Calculated properties

Within HSE06, Fe(OH)2F (space group Cc) is found to have a computed band-gap energy of 3.9 eV.
UNSe (space group P4/nmm) was studied in r2SCAN, where its volume equals 17 Å^3/atom.
Within r2SCAN+U, Mg2Mn2CrO8 (space group C2/m) is found to have a computed band-gap energy of 0.7 eV.
Within r2SCAN, AlVO4 (space group C2/m) is found to have a bulk modulus K of 175 GPa.
K3PdBi (space group Cmcm) was studied in HSE06, where its computed band-gap energy equals 0.0 eV.
KIr4O8 (space group F-43m) was studied in PBEsol, where its magnetic moment per atom equals 0.0 μB per atom.
CuAlTe2 (space group P-4m2) was studied in r2SCAN+rVV10, where its ρ_calc equals 5.31 g/cm³, its E_compound − E_competing phases equals 8 meV atom⁻¹ and its atomization energy per atom equals 3.61 eV/atom. As measured, CuAlTe2 (chalcopyrite, I-42d) has a density of 5.5 g/cm³.
Within HSE06, LuCmO3 (space group Pnma) is found to have a computed Eg (direct) of 5.46 eV.
BePO2F3 (space group Ima2) was studied in r2SCAN, where its ΔEf equals -2.9 eV/atom.
monoclinic FeNbO4 (space group P2/c) was studied in r2SCAN, where its volume equals 11 Å^3/atom. In experiments on it, the volume is 10.82 Å³/atom (diffraction).
Within r2SCAN, YCoGa5 (space group P4/mmm) is found to have a bulk modulus K of 96 GPa.
HgThSe2 (space group Amm2) was studied in HSEsol, where its magnetic moment per atom equals 0.0 μB per atom.
Within r2SCANh, Sr2LaNbO6 (space group R3) is found to have a ΔEf of -3.3 eV/atom.
Within r2SCAN, 2H-CuScO2 (space group P63/mmc) is found to have a volume of 13 Å^3/atom. In experiments on it, the volume is 12.79 Å³/atom (250 K, diffraction).
SrZr2SnS6 (space group Pmc21) was studied in GW (G0W0 from r2SCAN), where its computed band-gap energy equals 1.7 eV.
Within PBE, K2BaGeS4 (space group Cc) is found to have a ρ_calc of 2.97 g/cm³ and an atomization energy per atom of 3.67 eV/atom.